Calculated properties

MgZn$_3$O$_4$ (Cm)
functional: GGA-PBEsol
ΔE$_f$: -1.80 eV per atom

CsCl (caesium chloride) (P6$_3$/mmc)
functional: GGA-PBEsol
ΔE$_f$: -1.97 eV per atom
measured: CsCl (CsCl type, Pm-3m): formation enthalpy -433 kJ/mol, or -2.244 eV/atom (298 K)

CoCuAl3 (P3m1)
functional: PET-OMat-S (machine-learned potential)
ΔE$_f$: -0.39 eV per atom

NbVN2 (P-6m2)
functional: rVV10
ΔE$_f$: -1.15 eV per atom

HfWAlC (P$\bar{6}$m2)
functional: r²SCAN
ΔE$_f$: -0.41 eV per atom

Rb$_3$W (Fm$\bar{3}$m)
functional: GGA-PBE
ΔE$_f$: 2.02 eV per atom

3R-CaSi2 (R-3m)
functional: GGA-PBE
ΔE$_f$: -0.38 eV per atom
measured: CaSi2 (6-layer polytype, R-3m): formation enthalpy -113.4 kJ/mol (powder, 298 K, Knudsen effusion mass spectrometry and microbalance)

FeB-type titanium monoboride
functional: SevenNet-0 (machine-learned potential)
ΔE$_f$: -0.90 eV per atom
measured: formation enthalpy -160.2 kJ/mol (orthorhombic, 298 K)